We ran AM05 on CsPbCl3 in R3m (+1% biaxial strain in the (0001) plane, other dimensions held) and found that its theoretical direct band gap is 1.971 eV.
When an isolated sheet of ZrMoS$_4$ (biaxial strain ε$_∥$ = +3.6%) is calculated with GGA-PBE, the ionization potential (IP) is 6.25 eV.
We ran DFT-LDA on Co$_2$Ir in No. 139 (remark: not the ground state) and found that its net magnetic moment μ is 1.09 μB per atom.
We ran GGA-PBEsol on Pb$_2$TiSnO$_6$ in No. 123 and found that its cell volume per atom is 12.8 Å³/atom.
When PdNiGeSi in No. 31 is calculated with r²SCAN, the average DOS within approximately ±0.2 eV of the Fermi level is 0.303 states/eV per atom.
We ran r²SCAN on InPb$_4$Te$_5$ in No. 139 (-3% strain applied along the [100] axis) and found that its c-axis length is 32.53 Å, its mass density is 7.797 g/cc, its mean nearest-neighbor separation is 3.212 Å, its shortest center-to-vertex distance in the Pb coordination polyhedron is 3.220 Å, its largest Pb–ligand distance in the first coordination shell is 3.284 Å and its average transverse strain is 0.940 %.
When low-cristobalite GaPO$_4$ is calculated with MACE-MPA-0 (machine-learned potential), the cell volume per atom is 15.5 Å³/atom. As measured, it has a volume of 13.89 Å³/atom (diffraction).
When GeSiO$_4$ in No. 82 is calculated with r²SCAN, the formation energy per atom is -2.31 eV atom⁻¹.
When Cr2FeRuN in P4/mmm is calculated with GGA-PBEsol, the formation energy per atom is -0.20 eV atom⁻¹.
When ZrWO4F2 in Pmmm is calculated with GGA-PBE, the cell volume per atom is 16.2 Å³/atom.
We ran GGA-PBEsol on Mn$_2$PBr in No. 166 and found that its net magnetic moment μ is 0.00 μB per atom.
When MgCr$_2$O$_4$ in No. 36 (+1% strain applied along the [001] axis) is calculated with GGA-PBE (remark: doubtful), the directional harmonic mean hole mass ⟨1/m$_h$*⟩⁻¹ is 8.622 m_0.